Computed values

calcium difluoride (CaF2) in P63/mmc, hexagonal
functional: DD-RSH-CAM
calculated E_gap: 11.7 eV
observed: CaF2 (Fm-3m): optical gap 11.11 eV (single crystal, synchrotron normal-incidence reflectance)

strontium tellurite (SrTeO3) in P21/c, monoclinic
functional: r2SCAN
a-axis lattice constant: 6.794 Å
cell parameter along the b axis: 7.241 Å
unit-cell parameter c: 8.707 Å
theoretical density: 5.090 g/cm3
mean NN distance: 2.001 Å
interaxial angle β in the conventional cell: 126.7 °
observed: a = 6.776, b = 7.219, c = 8.677 Å (293 K, powder X-ray diffraction, on the paper's own axes); SrTeO3 (phase not stated): density 4.82 g/cm³

PSeF3 in Pmn21, at 8 GPa
functional: AK13
direction-averaged hole mass mh (harmonic mean): 1.461 m0

uranium gold antimonide UAuSb2 in P4/nmm, tetragonal
functional: PBEsol
remark: not the ground state
mean atomic volume: 23 Å³ per atom

Ru-Ir compound Ru3Ir in P3m1, trigonal, biaxially strained by -1.2% in the (0001) plane
functional: PBEsol
a-axis lattice constant: 2.668 Å
unit-cell parameter c: 25.83 Å
theoretical density: 15.50 g/cm3
mean NN distance: 2.629 Å
shortest Ru–X distance (X in the first shell): 2.596 Å
maximum first-shell Ru–neighbour separation r_max: 2.683 Å

zirconium titanium germanide Zr2Ti2Ge3 in C2/m, monoclinic
functional: PET-OMat-S (machine-learned potential)
mean atomic volume: 20 Å³ per atom

gallium orthotantalate (GaTaO4) in Cmmm, orthorhombic
functional: r2SCAN
effective mass of electrons: 0.66 m0

CsRb2Au3Sb2 in R-3m
functional: PBEsol+D3
effective mass of electrons: 0.17 m0

NbTa3Co7Cu in P3m1
functional: MACE-MPA-0 (machine-learned potential)
mean atomic volume: 13 Å³ per atom

Ru-Co compound RuCo8 in I4/mmm, tetragonal
functional: MACE-MPA-0 (machine-learned potential)
bulk modulus B0: 201 GPa

ordered Al0.25Ga0.75N in Amm2, orthorhombic, keeping the AlIn3N4 lattice
functional: HSE06
mean NN distance: 2.061 Å
mean bond length between the Ga site and its 4 nearest neighbours: 2.104 Å

Nb6Cr5Ni in Immm, on the lattice of Nb6Mo5Ni
functional: HISS
calculated E_gap: 0.0 eV

Sc3PtGa5 in P-62m
functional: PBEsol
calculated E_gap: 0.0 eV

Ba2Cu2Cd2Te5 in P1, P1 order with 59% unlike pairs
functional: PBEsol
longitudinal wave velocity of the polycrystalline aggregate: 2.821 km/s
vt (polycrystal): 1.435 km/s
elastic-constant Debye temperature TD: 153.5 K

Ba-Ag-Al compound BaAgAl2 in R-3m, rhombohedral
functional: r2SCAN+SOC
formation energy: -0.2 eV per atom

La2N3 in P-3m1
functional: LDA
density of states within about 0.2 eV of the Fermi energy: 1.300 states/eV per atom

Ti2GaC MAX phase in P63/mmc
functional: r2SCAN
density of states within about 0.2 eV of the Fermi energy: 0.324 states/eV per atom

CuFe4AlTe8 in P-42m
functional: PBEsol
remark: not the ground state
mean atomic volume: 26 Å³ per atom

nickel antimonide Ni3Sb in I4/mmm, tetragonal
functional: HSE06
density of states within about 0.2 eV of the Fermi energy: 0.477 states/eV per atom
average vF: 6.876 10⁵ m/s
G_Hill: 42.91 GPa
aggregate Young's modulus Y (VRH): 119.6 GPa
C11: 253.3 GPa
C12: 121.2 GPa

U-Fe-Ga compound UFeGa5 in P4/mmm, tetragonal
functional: r2SCAN
remark: doubtful: the run may have ended in a false, metastable or unconverged electronic or spin state
density of states within about 0.2 eV of the Fermi energy: 0.790 states/eV per atom
spin polarisation of the electronic states near the Fermi level: -35.87 %
largest local magnetic moment (spin contribution): 1.123 Bohr magnetons

Na3Ba3As2Bi in P-62m, hexagonal, under 3 GPa pressure
functional: PBEsol
calculated smallest direct gap: 0.659 eV

nickel gold carbide Ni3AuC in Pm-3m, cubic
functional: SOGGA
remark: without LO-TO splitting
highest phonon wavenumber at q = 0 (without LO–TO splitting): 526 1/cm

Cu-Li-Al compound Cu4LiAl in C2/m, monoclinic
functional: r2SCAN
elastic-constant Debye temperature TD: 380.0 K

Ca-Rh-Pt compound Ca2Rh3Pt in R-3m, rhombohedral, under 2.5 GPa pressure
functional: PBEsol+SOC
density of states within about 0.2 eV of the Fermi energy: 0.821 states/eV per atom